Computed values

* Zr3TiAs4 in P3m1, at 5 GPa: HSE12 density of states within about 0.2 eV of the Fermi energy 0.239 states/eV per atom
* Y3Pd2Al in P4/mmm: WC density of states within about 0.2 eV of the Fermi energy 0.641 states/eV per atom
* rhombohedral GaMn3Hf2 in R-3m: PBEsol+DMFT largest screened d-shell local moment in the paramagnetic phase 0.740 Bohr magnetons, largest instantaneous d-shell magnetic moment 2.150 Bohr magnetons, quasiparticle mass renormalization 1.698
* tetragonal IrBa2O4 in I4/mmm, -1% (001) biaxial strain: HSE06 calculated bandgap energy 0.00 eV; vs expt.: IrBa2O4 (I4/mmm): band gap = 0.11 eV (film, 295 K, optical absorption edge)
* cubic Cr7Ge in Pm-3, -1% (111) biaxial strain: HISS density of states within about 0.2 eV of the Fermi energy 0.458 states/eV per atom, strain energy 1.186 meV atom⁻¹, mean in-plane stress (negative in compression) -1.835 GPa
* rhombohedral Cd4SnS3Se2 in R3m: HSE06 calculated bandgap energy 1.48 eV
* hexagonal AlAgMg2 in P63/mmc: SevenNet-l3i5 (machine-learned potential) (remark: without LO-TO splitting) highest Γ-point phonon frequency 275 cm⁻¹
* rhombohedral MnCaCl6 in R-3: PET-OMat-S (machine-learned potential) lowest Γ-point phonon frequency excluding acoustic modes (imaginary reported as negative) 80.14 cm⁻¹
* YbNi2Ge2 in I4/mmm, +1.5% uniaxial strain along [001]: PBEsol cell volume per atom 15.6 Å³/atom
* trigonal Al4In2As5P in P3m1, in the unit cell of Ga2Al4As5P: PBEsol polycrystalline shear modulus in the Voigt-Reuss-Hill approximation 32.25 GPa, VRH Young's modulus 86.63 GPa, elastic constant C11 138.6 GPa, elastic constant C12 74.61 GPa, elastic constant C13 59.10 GPa
* monoclinic C3F3BrN2S3 in P21/m, in the unit cell of C3H3BrN2S3: r²SCAN+D3(BJ) mean NN distance 1.458 Å, mean first-shell distance at the F site 1.332 Å
* monoclinic Bi2HfBaO8 in C2/m: HSE06 cell volume per atom 16.0 Å³/atom
* trigonal Cu4Ca3Sr in P3m1: PBEsol density of states within about 0.2 eV of the Fermi energy 0.543 states/eV per atom, polycrystalline shear modulus in the Voigt-Reuss-Hill approximation 13.32 GPa, VRH Young's modulus 34.82 GPa, elastic constant C11 67.67 GPa, elastic constant C12 32.90 GPa, elastic constant C13 15.06 GPa
* trigonal Co8MoWTa2 in P3m1: r²SCAN+rVV10 density of states within about 0.4 eV of the Fermi energy 1.135 states/eV per atom, spin polarization ratio near the Fermi energy -25.06 %, highest spin magnetic moment among all atomic sites 1.815 Bohr magnetons
* monoclinic Ga3B3P2Sb4 in Cm: r²SCAN (remark: doubtful: the gap is so narrow that the bands may be inverted) orientationally averaged effective hole mass (harmonic average) 0.166 mₑ
* Fe6ZnSi in R-3m: LDA (remark: doubtful: it includes the strain energy of another functional's geometry) ΔHf -0.11 eV/atom
* tetragonal GaCoGe in P4/nmm: PBEsol (remark: without LO-TO splitting) highest Γ-point phonon frequency 278 cm⁻¹
* ε-Bi2O3 in Pccn, -1.2% biaxial strain in the (001) plane: PBEsol cell volume per atom 17.1 Å³/atom; vs expt.: unstrained Bi2O3 (Pccn): volume = 17.62 Å³/atom (293 K, diffraction)
* monoclinic Pd2MgO3 in C2/m: PET-OMat-S (machine-learned potential) (remark: without LO-TO splitting) highest Γ-point phonon frequency 505 cm⁻¹
* tellurite (tellurium dioxide), -0.8% [001] uniaxial strain: DD-r²SCANH calculated bandgap energy 4.08 eV; vs expt.: unstrained TeO2 (Pbca): optical gap = 3.7 eV (optical absorption)
* orthorhombic AlGa3Ta4 in Pmm2, under uniaxial strain of +1.5% in the [001] direction, other dimensions fixed: r²SCAN calculated bandgap energy 0.00 eV
* monoclinic Al5Ni3Pt2 in P2/m, +1.2% [001] uniaxial strain: r²SCAN density of states within about 0.2 eV of the Fermi energy 0.339 states/eV per atom, strain energy 0.787 meV atom⁻¹, uniaxial stress (tension positive) 1.532 GPa
* hexagonal SnZnMg in P63/mmc: PET-OMat-S (machine-learned potential) lowest Γ-point phonon frequency excluding acoustic modes (imaginary reported as negative) 39.37 cm⁻¹
* Ti2AlC MAX phase in P63/mmc, +2% uniaxial strain along [0001]: r²SCAN lattice parameter a 3.046 Å, lattice parameter c 13.99 Å, calculated density 3.981 g/cm^3, mean NN distance 2.311 Å, minimum first-shell distance around Al 2.928 Å, longest Al bond length in the first coordination shell 3.046 Å; vs expt.: unstrained Ti2AlC (211 MAX phase, P63/mmc): density = 4.1 g/cm³; unstrained Ti2AlC (P63/mmc): a = 3.04, c = 13.6 Å (powder, XRD)